{"compound": "Sr2PbTiO6 (strontium lead titanium oxide)", "space_group": "P2_1/c", "system": "(010) surface plane", "method": "r2SCAN", "E_vac − E_VBM [eV]": 6.3}
{"compound": "ZnBeO2 (zinc beryllium oxide)", "space_group": "I-42d", "system": "(102) surface plane", "method": "r2SCAN", "E_vac − E_VBM [eV]": 6.6}
{"compound": "KAgTe (potassium silver telluride)", "space_group": "P6_3/mmc", "system": "(11-24) surface plane", "method": "r2SCAN+rVV10", "E_vac − E_VBM [eV]": 4.3}
{"compound": "Cs3AsTe4", "space_group": "Pnma", "system": "(111) surface", "method": "r2SCAN+rVV10", "E_vac − E_VBM [eV]": 3.8}
{"compound": "Ag2Mg5Cd3I18 (silver magnesium cadmium iodide)", "space_group": "P321", "system": "(0001) surface plane", "method": "r2SCAN+rVV10", "E_vac − E_VBM [eV]": 6.5}
{"compound": "O9Pa2Si2", "space_group": "Pmmn", "system": "(100) surface plane", "method": "r2SCAN", "E_vac − E_VBM [eV]": 7.4}
{"compound": "orthorhombic indium tungstate", "system": "(100) surface plane", "method": "r2SCAN", "E_vac − E_VBM [eV]": 8.3}
{"compound": "PdO2 (palladium dioxide)", "space_group": "Pbcn", "system": "(110) surface plane", "method": "r2SCAN+rVV10", "E_vac − E_VBM [eV]": 7.3}
{"compound": "Cs2Li2HfO4", "space_group": "C2/m", "system": "(11-1) surface", "method": "r2SCAN", "E_vac − E_VBM [eV]": 3.7}
{"compound": "LiVO3 (lithium metavanadate)", "space_group": "P2_1/c", "system": "(011) surface plane", "method": "r2SCAN", "E_vac − E_VBM [eV]": 8.5}
{"compound": "SnSe (tin selenide)", "space_group": "Cmc2_1", "system": "(010) surface plane", "method": "r2SCAN", "E_vac − E_VBM [eV]": 4.7, "experiment": "SnSe (orthorhombic (GeS-type, Pnma)): ionisation energy = 4.92 eV ((100) face, XPS secondary cut-off)"}
{"compound": "LiAgSe2 (lithium silver selenide)", "space_group": "P2_1/c", "system": "(010) surface plane", "method": "r2SCAN+rVV10", "E_vac − E_VBM [eV]": 4.8}
{"compound": "As6Cd7Si", "space_group": "P2_13", "system": "(110) surface plane", "method": "r2SCAN+rVV10", "E_vac − E_VBM [eV]": 4.8}
{"compound": "Bi2Sn2O7 (bismuth stannate)", "space_group": "P2_12_12_1", "system": "(100) surface plane", "method": "r2SCAN", "E_vac − E_VBM [eV]": 6.3}
{"compound": "BaHfSe3 (barium hafnium selenide)", "space_group": "P6_3/mmc", "system": "(10-10) surface plane", "method": "r2SCAN+U", "E_vac − E_VBM [eV]": 5.0}
{"compound": "2H-VTe2", "space_group": "P63/mmc", "system": "(0001) surface", "method": "r2SCAN+rVV10", "E_vac − E_VBM [eV]": 5.3}